1. HfTiPd4 (space group P4/mmm): PET-OMat-S (machine-learned potential) volume 16.4 Å3/atom
2. Se5 Te3 V1 W3 (space group #156): LDA (remark: doubtful) volume 21.1 Å3/atom
3. Cd4 Ge1 O8 Si1 (space group #10): PBEsol volume 11.2 Å3/atom
4. strontium tungstate (space group #13), +1.5% uniaxial strain along [001]: PBEsol volume 13.9 Å3/atom
5. ordered AlP0.2Sb0.8 (space group #82), at 4.5 GPa: SCAN volume 25.6 Å3/atom
6. Cd1 Cs2 Se3 Sn1 Te1 (space group #8): SevenNet-l3i5 (machine-learned potential) volume 37.8 Å3/atom
7. Al3 As3 In1 N1 (space group #25): HSE06 volume 19.9 Å3/atom
8. As4 Ba3 Cu2 Mg2 (space group #164): r2SCAN volume 25.9 Å3/atom
9. As4 Ni3 Pt1 Ti3 (space group #8): PBEsol volume 16.2 Å3/atom
10. ReB3 (space group R-3m), +3% biaxial strain in the (0001) plane: PBEsol volume 9.3 Å3/atom
11. ordered Ga0.5Al0.5As (space group #12): PBEsol volume 23.3 Å3/atom
12. Ag4 S2 Si1 Sn1 Te4 (space group #8): SevenNet-l3i5 (machine-learned potential) (remark: doubtful: it relaxed to a cell whose proportions differ from the given one's by over 8%) volume 28.9 Å3/atom
13. FrKNaP (space group P-3m1): PBEsol volume 37.3 Å3/atom
14. ordered In0.6Ga0.4As (space group #5): r2SCAN volume 26.0 Å3/atom
15. As1 Ga4 N1 P2 (space group #8), +3% uniaxial strain along [001]: r2SCAN volume 18.6 Å3/atom
16. Ag1 Au1 Ni6 Zn4 (space group #139): PET-OMat-S (machine-learned potential) volume 12.7 Å3/atom
17. AgNCO (space group P21/m): rVV10 volume 15.0 Å3/atom; vs experiment: volume = 14.89 Å³/atom (diffraction)
18. Fe2 Ni3 Pd3 (space group #47): SevenNet-l3i5 (machine-learned potential) volume 13.0 Å3/atom
19. HoIn2O4Cl (space group P4/mmm): HSE06 volume 16.2 Å3/atom
20. Ca1 Ge1 Te2 (space group #123): HSE06 volume 29.7 Å3/atom
21. C2 Cr1 N2 Ni5 (space group #8): PBEsol volume 8.5 Å3/atom
22. Al1 Mg5 Ni6 (space group #71): r2SCAN volume 13.3 Å3/atom
23. TaCu3Al (space group Cmcm): MACE-MPA-0 (machine-learned potential) (remark: doubtful: it relaxed to a cell whose proportions differ from the given one's by over 8%) volume 13.9 Å3/atom
24. Al2 Mn3 Sn1 (space group #65): PET-OMat-S (machine-learned potential) volume 14.5 Å3/atom